At the PBEsol level, monoclinic Ag2GeTe3 (space group #8) shows an a-axis lattice constant of 7.661 angstrom, a cell parameter along the b axis of 13.10 angstrom and a lattice parameter c of 4.455 angstrom.
At the BEEF-vdW level, the (11-20) surface of trigonal ordered Cd0.75Hg0.25S0.5Te0.5 (space group #156) (thickness t = 6.5 Å) shows an E_vac − E_VBM of 5.76 eV.
According to PBEsol, tetragonal UFeAs2 (space group #129) has an a-axis lattice constant of 3.929 angstrom, a lattice parameter c of 8.596 angstrom, a mass density of 11.10 g/cm3, an average distance from each atom to its closest neighbor of 2.605 angstrom and a shortest interatomic contact of 2.387 angstrom.
At the r²SCAN level, Sr_K in tetragonal K2CuNiF6 (space group #139) (1 of 6 replaced) (remark: doubtful: the cells may be in different spin or electronic states, so their differences needn't come from the stated change) shows a substitutional energy of -2.45 eV.
According to WC, Ca2Y4Ag3 (space group Amm2) has a density of states N(E) averaged over approximately E_F ± 0.4 eV of 0.993 states/eV per atom.
At the SCAN level, Zn substituting for Mg (site 2 of 2) in β-MgMoO4 (space group C2/m) (1 in 4) shows an optical transition energy (median) of 7.593 eV.
When BaCa2MgSi2O8 (P-3) is measured, a = 5.427, c = 6.795 Å (diffraction). According to r²SCAN, BaCa2MgSi2O8 (space group P-3) has an a-axis lattice constant of 5.425 angstrom and a lattice parameter c of 6.800 angstrom.
At the PET-MAD-S 1.6 (machine-learned potential) level, S_Sn^0 in tetragonal SnSTe (space group #109) (24-atom simulation cell, with respect to the elemental phases) shows a defect formation enthalpy ΔH_f of 1.49 eV.
At the AM05 level, Cr_Rh in tetragonal RhSn2 (space group #140) (1 of 8 replaced) (remark: doubtful) shows a total spin magnetic moment of the cell of 2.481 μB.
According to LDA, trigonal PtSeTe (space group #164) (remark: doubtful: it includes the strain energy of another functional's geometry) has a ΔE_f of -0.38 eV per atom.
At the HSE06 level, the (010) surface of monoclinic Ga2AlAsSe3 (space group #8) (thickness t = 3.9 Å) shows an electron affinity of 3.13 eV.
According to HSE06, the (010) surface of monoclinic ordered W0.5Mo0.5Si0.5Ge1.5 (space group #8) (thickness t = 8.2 Å) has a WF of 4.86 eV.
At the SCAN+rVV10 level, monoclinic ordered Mg0.5Cd0.5Te0.5Se0.5 (space group #9) shows a conduction-band effective mass of 0.15 m0.
According to PBEsol, Cu_Cd in tetragonal ordered Mg0.5Cd0.25Zn0.25Te (space group #121) (1 of 4 replaced) has a calculated width of the largest electronic gap close to E_F of 1.396 eV and a calculated E_gap (HOMO-LUMO) of 0.000 eV.
At the mTASK level, the (11-20) surface of rhombohedral Sc3HfPd4 (space group #166) (thickness t = 4.6 Å) (remark: doubtful) shows a density of states N(E) averaged over approximately E_F ± 0.2 eV of 0.775 states/eV per atom.
At the HSE06 level, the (100) surface of tetragonal Ta3Al2 (space group #127) (thickness t = 6.9 Å) shows a density of states N(E) averaged over approximately E_F ± 0.2 eV of 0.553 states/eV per atom.